DFT results

r2SCAN gives IrCo2PdGa4 [C2] a volume of 13.2 A^3/atom. Stillinger-Weber (force field) predicts that ordered Hg0.5Zn0.5Se0.25Te0.75 [P-4m2] has a volume of 29.4 A^3/atom. HSE06 predicts that Ba2ZnBi2 [Cmc2_1] has a volume of 38.5 A^3/atom. As measured, Ba2ZnBi2 (Ibam) has a volume of 36.96 Å³/atom (200 K, diffraction). PBEsol gives MoRhCu4 [F-43m] a volume of 12.2 A^3/atom. HSE06 predicts that titanite-type CaGe2O5 [C2/c] has a volume of 11.4 A^3/atom. Experiment gives CaGe2O5 (P1) a volume of 11.28 Å³/atom (diffraction). MACE-MPA-0 (machine-learned potential) predicts that SrMg2Hg2 [I4/mmm] has a volume of 27.0 A^3/atom. r2SCAN gives LiLa2FeO6 [R-3] (-0.75% [0001] uniaxial strain) (remark: not the ground state) a volume of 11.2 A^3/atom. r2SCAN gives ordered Mg0.5Zn0.5SnTe2 [Pmm2] a volume of 35.6 A^3/atom. PBEsol predicts that HfSc3Zn8 [P3m1] has a volume of 16.1 A^3/atom. PET-OMat-S (machine-learned potential) gives ordered Ta0.2Nb0.8Ru [P2/m] (at a pressure of 2.5 GPa) a volume of 15.9 A^3/atom. LDA gives zincblende magnesium selenide (+1.5% (001) biaxial strain) a volume of 25.5 A^3/atom. SOGGA gives Sn3SeTe2 [P-3m1] (P-3m1 ordered phase, 17% dissimilar pairs) a volume of 28.8 A^3/atom. SevenNet-0 (machine-learned potential) predicts that LaRh6Ge4 [P-6m2] has a volume of 16.2 A^3/atom. CHGNet 0.3.0 (machine-learned potential) predicts that beta-Fe2PO5 [I4_1/amd] (remark: not the ground state) has a volume of 11.6 A^3/atom. In experiments on Fe2PO5 (I41/amd), the volume is 11.08 Å³/atom (293 K, diffraction). PET-OMAD-S (machine-learned potential) predicts that Ag12CuIn3 [P4/mmm] (+1.2% [110] uniaxial strain) has a volume of 17.2 A^3/atom. r2SCAN predicts that cubic Heusler Mn3Ge [Fm-3m] (remark: doubtful) has a volume of 12.9 A^3/atom.